Computed values

Ge2Si5 (Cm), neutral Ge vacancy (site 4 of 4), 42-atom cell by GGA-PBEsol → average outward movement of the atoms coordinating the defect site -0.394 angstrom, maximum atomic displacement in the host lattice 0.690 angstrom
ordered GeTe0.5Se0.5(11-20) slab (R3m, No. 160), film thickness 4.0 Å by GGA-PBE (remark: doubtful: it includes the strain energy of another functional's geometry) → specific surface energy 0.17 J/m²
CaFCl (P6_3/mmc, No. 194), neutral Ca vacancy, 24-atom simulation cell by GGA-PBE → average outward movement of the atoms coordinating the defect site 0.348 angstrom, maximum atomic displacement in the host lattice 0.348 angstrom
ordered FeSe0.5Te0.5 (P-6m2, No. 187) by WC → total magnetic moment per atom 1.08 μB/atom
Hf3C2N (Immm, No. 71) by GGA-PBEsol → unit-cell edge length a 3.233 angstrom, b lattice parameter 4.564 angstrom, lattice parameter c 9.699 angstrom, volumetric mass density 13.31 g cm⁻³, mean nearest-neighbor separation 2.278 angstrom, minimum distance between any two atoms 2.276 angstrom
InGaS3 (R32, No. 155) by SevenNet-l3i5 (machine-learned potential) → formation energy per atom -0.48 eV per atom
ordered Sn0.5Ge0.5 (P6_3mc, No. 186), Sb dopant on a Ge site, with 12.5% antimony by LDA → calculated energy gap between occupied and unoccupied states 0.000 eV
ordered LiGa0.5Al0.25In0.25O2 (C2, No. 5) by HSE06 → calculated band gap 4.45 eV
aluminum nitride, (11-20)-oriented film, around 8 angstroms thick, outermost aluminum swapped out for indium by revTPSS → ionization potential (IP) 4.83 eV
alpha-potassium bifluoride(100) slab, film thickness 8.2 Å by r²SCAN → film thickness measured between the outermost atomic centers 7.057 angstrom, minimum distance between any two atoms 1.068 angstrom
InAlS3 (R3c, No. 161) by GGA-PBEsol → CBM effective mass 0.14 mₑ
CuCrAsBr (R3m), (11-20) surface, 7.4 Å film by GGA-PBE → calculated band gap 0.33 eV
Ti4GeSi7 (C2), Al substituting for Si (site 5 of 5), 14.3% Al by GGA-PBE → unit-cell edge length a 8.674 angstrom, b lattice parameter 8.362 angstrom, lattice parameter c 4.869 angstrom, mean distance between the dopant and its 14 nearest neighbours 2.878 angstrom, volume change per atom 2.104 %
antifluorite magnesium silicide by GGA-PBE (remark: doubtful: it includes the strain energy of another functional's geometry) → formation energy per atom -0.09 eV per atom [experiment: formation enthalpy = -0.23 eV/atom]
gamma-gallium selenide (R3m, No. 160), ultrathin sheet, layer number N = 1 by PBE0@PBE → EA 3.04 eV [experiment: GaSe (phase not stated): electron affinity = 3.35 eV]
ordered W0.5Mo0.5(001) slab (Imma, No. 74), film thickness 9.0 Å by GGA-PBE → calculated band gap 0.00 eV
α-cristobalite silica(001) slab (P4_32_12, No. 96), film thickness 12.0 Å by HSE06@PBE → calculated band gap 5.75 eV [experiment: bulk SiO2 (phase not stated): band gap = 8.95 eV]
ordered Sc0.5Ga0.5N (R-3m, No. 166), neutral Sc vacancy, 28-atom simulation cell, with respect to the elemental phases by MACE-MPA-0 (machine-learned potential) → ΔEf 5.02 eV
WPI (P6_3mc, No. 186) by PBE+D3(BJ) → frequency of the lowest Γ-point optical mode (negative values denote imaginary frequencies) 41.55 cm^-1
Zr3Si3N8 (C2, No. 5) by GGA-PBE → hole eff. mass (directional harmonic avg.) 1.458 mₑ
Pb6S3SeTe2(100) slab (C2/m, No. 12), film thickness 6.6 Å by HSE06 (remark: doubtful: the step to a band edge, which was taken from another method's bands, may not hold here) → EA 4.22 eV
Ga2AlAs2Sb(010) slab (Imm2, No. 44), film thickness 6.2 Å by GGA-PBEsol → mean nearest-neighbor separation 2.491 angstrom, film thickness measured between the outermost atomic centers 4.857 angstrom, minimum distance between any two atoms 2.449 angstrom
CoCuAl(110) slab (F-43m, No. 216), film thickness 5.8 Å by r²SCAN (remark: doubtful) → work function φ 4.40 eV
ZrTi2Ga4 (I4/mmm, No. 139) by GGA-PBEsol → unit-cell edge length a 6.492 angstrom, lattice parameter c 5.381 angstrom
ordered In0.5Al0.5Se, ultrathin sheet by HSE06 → EA 3.47 eV
CoPt2NiSi2 (R3m, No. 160) by LDA (remark: doubtful: it includes the strain energy of another functional's geometry) → formation energy per atom -0.49 eV per atom
C40 VSi2 (P6422), (0001) surface, 10.5 Å film by GGA-PBEsol → mean density of states in a window of roughly ±0.2 eV centred on EF 0.655 states/eV per atom, degree of spin polarisation around EF -6.78 %, largest single-site spin moment (m_max) 0.962 μB
TaNbO5(010) slab (P2_1/m, No. 11), film thickness 9.6 Å by GGA-PBEsol → calculated direct band gap 2.068 eV
ordered Hf0.75Zr0.25O2 (Pmm2, No. 25), N dopant on an O site (site 2 of 6), with 3.12% nitrogen by GGA-PBEsol (remark: doubtful) → largest single-site spin moment (m_max) 0.466 μB
silver indium selenide(11-20) slab (P3m1, No. 156), film thickness 8.6 Å by PBE+D3(BJ) → EA 4.64 eV
SiSSe (P3m1, No. 156) by CHGNet 0.3.0+D3(BJ) (machine-learned potential) → volume 19.2 Å³ per atom
double perovskite Ba2CoWO6, In dopant on a Co site, sublattice concentration 1/4 by GGA-PBE (remark: doubtful) → mean density of states in a window of roughly ±0.4 eV centred on EF 0.197 states/eV per atom, degree of spin polarisation around EF -99.77 %